{"formula": "Co2Si", "sg": "Pnma", "case": "no spin", "xc": "DFT (LDA)", "remark": "doubtful: it includes the strain energy of another functional's geometry", "energy relative to the ferromagnetic start [meV per Co atom]": 2.69}
{"formula": "Zn4S2SeTe", "sg": "P3m1", "xc": "PET-OMat-S (machine-learned potential)", "energy of formation [eV per atom]": -0.65}
{"formula": "Sc2Fe17C3", "sg": "R-3m", "xc": "DFT (r2SCAN)", "calculated band gap [eV]": 0.00}
{"formula": "TiSi2GeO8", "sg": "P-1", "case": "at 12 gigapascals", "xc": "GW (G0W0 from PBEsol)", "calculated smallest direct gap [eV]": 4.047}
{"formula": "W2NbMoGe2Si6", "sg": "Pm", "case": "ε_biax = +2% in the (001) plane", "xc": "PET-MAD-S 1.6 (machine-learned potential)", "volume [Å³ per atom]": 14.5}
{"formula": "HfZrTiSe6", "case": "2D slab, biaxial in-plane strain ε = +1.5%", "xc": "hybrid DFT (HSE06)", "ionization potential [eV]": 5.90}
{"formula": "Sc3B2N5", "sg": "C2/m", "xc": "DFT (PBE)", "volume [Å³ per atom]": 10.3}
{"formula": "VOTe", "sg": "Cmmm", "case": "at the lattice parameters of VOSe", "xc": "DFT (PBEsol)", "net moment [μB per atom]": 0.29}
{"formula": "cristobalite-like boron phosphate", "experiment": "volume = 10.38 Å³/atom (diffraction)", "xc": "PET-MAD-S 1.6 (machine-learned potential)", "volume [Å³ per atom]": 10.6}
{"formula": "VHfTaSe6", "sg": "P3m1", "case": "+3% biaxial strain in the (0001) plane", "xc": "DFT (r2SCAN)", "density of states within about 0.2 eV of the Fermi level [states/eV per atom]": 0.449, "spin polarisation near the Fermi level [%]": 46.18, "largest spin moment on one atom [μB]": 1.534}
{"formula": "SbInNi2O6", "sg": "R3", "case": "+3% biaxial strain in the (0001) plane, other dimensions held", "xc": "HSE03", "net moment [μB per atom]": 0.00}
{"formula": "Hf2Ni2Al", "sg": "P4/mbm", "case": "+1.6% biaxial strain in the (001) plane", "xc": "rSCAN", "density of states within about 0.2 eV of the Fermi level [states/eV per atom]": 0.540}